Computed values

| Compound | Space group | Functional | Result | experiment |
|---|---|---|---|---|
| AgGaBr4 | I41/a | hybrid DFT (HSE06) | theoretical least direct gap 3.74 eV | - |
| Bi2BrF7 | Cm | r²SCAN+rVV10 | theoretical least direct gap 3.27 eV | - |
| BeGa2S4 | I-4 | hybrid DFT (HSE06) | theoretical least direct gap 3.88 eV | - |
| I2Pb2Te | R-3m | hybrid DFT (HSE06) | theoretical least direct gap 1.99 eV | - |
| F6RbSb | R-3 | hybrid DFT (HSE06) | theoretical least direct gap 7.77 eV; theoretical band gap with spin-orbit coupling 7.76 eV | - |
| O6SbSr2Ta | P21/c | DFT (r2SCAN) | theoretical least direct gap 1.97 eV | - |
| ClITl | C2/c | hybrid DFT (HSE06) | theoretical least direct gap 2.10 eV | - |
| β-MnS | - | hybrid DFT (HSE06) | theoretical least direct gap 3.34 eV | - |
| Cs2TiAs2 | Ibam | hybrid DFT (HSE06) | theoretical least direct gap 0.85 eV | - |
| In2Se3 | C2/m | DFT (r2SCAN) | theoretical least direct gap 0.45 eV | In2Se3 (phase not stated): smallest direct gap = 1.42 eV (direct) |
| AcBr4I2La | Pm | hybrid DFT (HSE06) | theoretical least direct gap 4.17 eV | - |
| GaSe2Tl | I4/mcm | HSE06+D3 | theoretical least direct gap 0.79 eV; density 7.23 g/cm³; energy above competing phases -88 meV/atom | density = 6.72 g/cm³ (TlSe type, high-pressure form II, directly measured density) |
| ordered LiBa0.5Sr0.5Bi | P-3m1 | hybrid DFT (HSE06) | theoretical least direct gap 1.18 eV | - |
| Br2NbO | P2 | r²SCAN+D4 | theoretical least direct gap 1.24 eV | - |
| F2Mg | I41/amd | hybrid DFT (HSE06) | theoretical least direct gap 9.78 eV | F2Mg (P42/mnm): band gap = 12.4 eV (reflectance) |
| F2IRb | Pa-3 | hybrid DFT (HSE06) | theoretical least direct gap 4.76 eV | - |
| C3Ca3CoN3 | R-3c | hybrid DFT (HSE06) | theoretical least direct gap 1.02 eV | - |
| cubic Ag3O4P | - | hybrid DFT (HSE06) | theoretical least direct gap 1.91 eV | - |
| beta′-MoO3 | P21/c | r²SCAN+rVV10 | theoretical least direct gap 2.10 eV | MoO3 (orthorhombic alpha-MoO3, Pnma): smallest direct gap = 3.2 eV (nanostructure, diffuse reflectance spectroscopy) |
| Mg(BF4)2 | P1 | hybrid DFT (HSE06) | theoretical least direct gap 10.84 eV | - |
| Rb2Pt3Se4 | Fmmm | hybrid DFT (HSE06) | theoretical least direct gap 2.04 eV | - |
| K3Cd2ZnSb3 | Cmcm | hybrid DFT (HSE06) | theoretical least direct gap 1.01 eV | - |
| double perovskite Cs2AgSbCl6 | Fm-3m | hybrid DFT (HSE06) | theoretical least direct gap 3.29 eV; density 3.74 g/cm³; energy above competing phases 2 meV/atom | - |
| CuS5TaZr | Cmc21 | hybrid DFT (HSE06) | theoretical least direct gap 0.66 eV | - |